Computed values

| Crystal | Symmetry | Case | Method | Calculated energy gap [eV] | experiment |
|---|---|---|---|---|---|
| ZrNi2Si | P63/mmc | (10-10) surface, 6.8 Å film | BEEF-vdW | 0.00 | - |
| CoNiB | Fdd2 | (010) surface, 9.2-Å-thick slab | DFT-LDA | 0.00 | - |
| MgHg2S3 | Cm | - | B3PW91 | 1.74 | - |
| VPt3 | - | (001)-oriented film, approximately 9 Å in thickness, {0001}-oriented in the parent hexagonal frame, palladium in place of the outermost platinum | HSE | 0.00 | - |
| CuCd2GaTe2S2 | C2 | - | HSE | 1.53 | - |
| Y2PdGa2 | C2/m | (010) surface, 6.4-Å-thick slab | BEEF-vdW | 0.00 | - |
| Zr4NS | I4_1md | - | r2SCAN-L | 0.00 | - |
| YRhZn | - | (10-10)-oriented film, thickness ≈ 12 Å, indices referred to the ordered cell, Ir substituted for the outermost Rh | r²SCAN | 0.00 | - |
| NbPdSi | Pnma | (010) surface, 7.5 Å film | HSE12s | 0.00 | - |
| BaSrTiS4 | I4mm | - | HSE | 0.60 | - |
| V12Co3Pd | Fm-3 | - | r²SCAN | 0.00 | - |
| FeRu3Co2Ni2 | Fmm2 | - | HSE | 0.00 | - |
| Ge2Si3 | C2/c | (110) surface, slab thickness 4.7 Å, H-passivated | GGA-PBEsol | 2.46 | - |
| LaRhPdSi2 | I-4m2 | (100) surface, 4.1-Å-thick slab | AM05 | 0.00 | - |
| Ca3In3Sn2 | Cmcm | (110) surface, 8.7 Å film | GGA-PBEsol | 0.00 | - |
| Ta5Pd | Cmmm | - | SCAN | 0.00 | - |
| VN (vanadium(III) nitride) | I4_1md | (110) surface, 6.6-Å-thick slab | r2SCAN+rVV10 | 0.24 | bulk VN (NaCl type, Fm-3m): band gap = 0 eV (a metal, no gap) |
| Ca3N2 (tricalcium dinitride) | C2/m | - | HSE | 2.42 | Ca3N2 (α, anti-bixbyite, Ia-3): band gap = 1.55 eV |
| CdZnS2 | Pna2_1 | (010) surface, 11.9-Å-thick slab | WC | 1.91 | - |
| Ca3PdIn3Sn2 | P-62m | (10-10) surface, 13.1 Å film | HSE03 | 0.00 | - |
| Cs3H2F | I4/mmm | - | rSCAN | 2.94 | - |
| Pt4Ni5 | - | (100)-oriented film, slab thickness ca. 8 Å, Miller indices {110} in the underlying cubic lattice, Co substitution at the outermost Ni positions | HSE | 0.00 | - |
| NbNi3 | P6_3/mmc | - | HSEsol | 0.00 | - |
| Cd4ZnS3Se2 | Cm | (010) surface, 6.2 Å film | GGA-PBEsol | 1.71 | - |
| InGaTe3 | Cc | (010) surface, 6.4-Å-thick slab | HSE | 1.42 | - |
| Sc2Te3 (scandium sesquitelluride) | Immm | (010) surface, 8.7-Å-thick slab | GGA-PBEsol | 0.50 | - |
| La5Ag4Cu | P4/mmm | (101) surface, 14.5-Å-thick slab | r2SCAN+rVV10 | 0.00 | - |
| bct Sn | I4/mmm | (101) surface, 10.3 Å film | HSE | 0.00 | bulk Sn (Fd-3m): band gap = 0 eV (at an unstated temperature) |
| Mg4YCu2 | R-3m | (10-11) surface, 12.2-Å-thick slab | OFR2 | 0.00 | - |
| CaSb2O4 | C2/m | 2D sheet, 1L | HISS | 4.54 | - |
| LaRhNiSnAs | P4/nmm | - | HSEsol | 0.00 | - |
| SrZrPd2 | P4/mmm | (110) surface, 4.8-Å-thick slab | mBEEF | 0.00 | - |